First-principles data

[r²SCAN] Mg3ZnTe4 [I-42m], (102) surface: ionization energy = 5.91 eV
[r²SCAN] CaAsP2 [P-1], (010) surface: ionization energy = 3.80 eV
[r2SCAN+rVV10] CsTmS2(10-14) surface [R-3m] (remark: 4f levels left out): ionization energy = 4.48 eV
[r2SCAN+rVV10] Ca3(BO3)P(10-12) surface [P63/mmc]: ionization energy = 2.67 eV
[r2SCAN+rVV10] KNaSe(1 0 0) surface [Pnma]: ionization energy = 3.03 eV
[r2SCAN+rVV10] orthorhombic perovskite CaHfS3(1 2 1) surface: ionization energy = 6.44 eV
[r²SCAN] wurtzite ZnO(10-10) surface [P63mc]: ionization energy = 5.87 eV; vs observed: ionisation energy = 7.82 eV ((10-10) face)
[r2SCAN+rVV10] AgCdGaTe3(0 1 0) surface [Cc]: ionization energy = 5.23 eV
[r²SCAN] AgZnGaS3(0 1 0) surface [Cm]: ionization energy = 6.11 eV
[r2SCAN+U] Cr2TeO6(1 1 0) surface [P42/mnm]: ionization energy = 6.92 eV
[r2SCAN+rVV10] zircon-type HoPO4(1 0 0) surface (remark: 4f levels left out): ionization energy = 7.62 eV
[r²SCAN] Gd5Ru2O12 [C2/m], (11-2) surface: ionization energy = 5.09 eV
[r²SCAN] SrBi2O6(0001) surface [P-31m]: ionization energy = 5.60 eV
[r²SCAN] Mg2SeS [P-4m2], (112) surface: ionization energy = 6.45 eV
[r²SCAN] Cs2SnBr6(1 1 1) surface [Fm-3m]: ionization energy = 6.57 eV
[r²SCAN] LaCuOTe(1 0 2) surface [P4/nmm]: ionization energy = 3.59 eV